When Fe8PtNi3 (P-3m1) is calculated with PBEsol, the formation energy from the elements is 0.09 eV/atom.
We ran PET-OMat-S (machine-learned potential) on GdB3C3 (R3m, no. 160) and found that its frequency of the lowest Γ-point optical mode (negative values denote imaginary frequencies) is 140.0 cm^-1.
When Cd5SSe2Te2 (R3m, no. 160) ((0001) biaxial strain, ε = -4.5%) is calculated with PET-OMat-S (machine-learned potential), the volume is 29.9 Å³/atom.
When gamma-TiAl is calculated with PW91, the formation energy from the elements is -0.42 eV/atom. Experimentally, it has a formation enthalpy of -72.7 kJ/mol.
We ran PBE+U on AgAuCrO4 (Pnma, no. 62) and found that its formation energy from the elements is -1.00 eV/atom.
We ran vdW-DF-cx on ZrNbCN (P4/mmm, no. 123) and found that its frequency of the lowest Γ-point optical mode (negative values denote imaginary frequencies) is 204.6 cm^-1.
When InAl4BN6 (P3m1, no. 156) is calculated with PET-OMat-S (machine-learned potential), the volume is 10.7 Å³/atom.
We ran PBE+D3(BJ) on moncheite (PtTe2) and found that its crystal density is 10.33 g/cc, its mean distance to the closest neighbouring atom is 2.707 Å, its lattice parameter a is 4.055 Å, its c-axis lattice parameter is 5.086 Å and its average distance from the Te site to its 3 nearest neighbors is 2.707 Å. In experiments on it, the density is 9.8 g/cm³ (CdI2 type, single crystal, slightly Pt-deficient, trace S, hydrostatic weighing) and a = 4.026, c = 5.223 Å (trigonal 1T, single crystal, single-crystal X-ray diffraction).
We ran PBE on shandite-type Co3InSnS2 and found that its lattice parameter a is 5.304 Å, its c-axis lattice parameter is 13.63 Å, its crystal density is 7.120 g/cc, its mean distance to the closest neighbouring atom is 2.317 Å, its minimum first-shell distance around S is 2.166 Å and its maximum distance from S to its first-shell neighbors is 2.166 Å. Measurements on Co3InSnS2 (R-3m) find a = 5.311, c = 13.476 Å (shandite-type, hexagonal setting, powder X-ray diffraction).
We ran MACE-MPA-0 (machine-learned potential) on Ba2TiNbO6 (Fm-3m, no. 225) and found that its bulk modulus B0 is 156 GPa.
We ran GFN1-xTB (tight binding) on ordered InP0.5As0.5 (P-4m2, no. 115) and found that its frequency of the lowest Γ-point optical mode (negative values denote imaginary frequencies) is 33.32 cm^-1.
When YScInN3 (P3m1, no. 156) (under +1.2% shear between [11-20] and [0001]) is calculated with PBE, the mean distance to the closest neighbouring atom is 2.320 Å, the minimum first-shell distance around N is 2.268 Å and the maximum distance from N to its first-shell neighbors is 2.410 Å.
We ran MACE-MPA-0 (machine-learned potential) on Sr2PbTiO6 (P4/mmm, no. 123) and found that its bulk modulus B0 is 136 GPa.
When NaLiClBr (R3m, no. 160) (-1.5% strain applied along the [0001] axis) is calculated with GW (G₀W₀@PBE), the computed bandgap is 7.09 eV.
When Li2TaNbO6 (R-3, no. 148) is calculated with HSE06@PBE, the computed bandgap is 4.92 eV.
We ran LDA on AlBN2 (Amm2) (at 1 GPa) and found that its volume is 9.8 Å³/atom.
When Sr2HfSnO6 (Fm-3m) is calculated with SevenNet-0 (machine-learned potential), the volume is 14.0 Å³/atom.
When a two-dimensional (2D) nanosheet of ordered Sn0.5Ge0.5S (+0.75% in-plane uniaxial strain perpendicular to the shortest lattice vector) is calculated with rev-vdW-DF2, the computed lowest direct band-gap energy E_dir is 1.463 eV.
We ran PET-OMat-S (machine-learned potential) on ordered Sn0.25Ge0.125Si0.625 (Cmm2, no. 35) and found that its frequency of the lowest Γ-point optical mode (negative values denote imaginary frequencies) is 63.33 cm^-1.
When TiMoCSn (Pmm2, no. 25) (at p = 1.5 GPa) is calculated with LDA, the mean density of states in a window of roughly ±0.2 eV centred on EF is 1.049 states/eV per atom.
When ScGaAl2O6 (R3, no. 146) is calculated with mBJ, the computed lowest direct band-gap energy E_dir is 6.107 eV.
We ran PBE on Li2BiSbO4 (Pmma, no. 51) and found that its crystal density is 6.183 g/cc, its mean distance to the closest neighbouring atom is 2.144 Å, its lattice parameter a is 4.497 Å, its unit-cell edge length b is 4.326 Å, its c-axis lattice parameter is 11.28 Å and its average distance from the O site to its 6 nearest neighbors is 2.359 Å.
When Nb4N (Pm-3m) is calculated with PBEsol, the crystal density is 8.325 g/cc, the mean distance to the closest neighbouring atom is 2.303 Å, the lattice parameter a is 4.253 Å and the average distance from the Nb site to the atoms in its nearest-neighbour shell is 2.714 Å.
When a sheet of Sb2Te3 (+2% biaxial strain in its plane) is calculated with revPBE+SOC, the computed bandgap is 0.34 eV.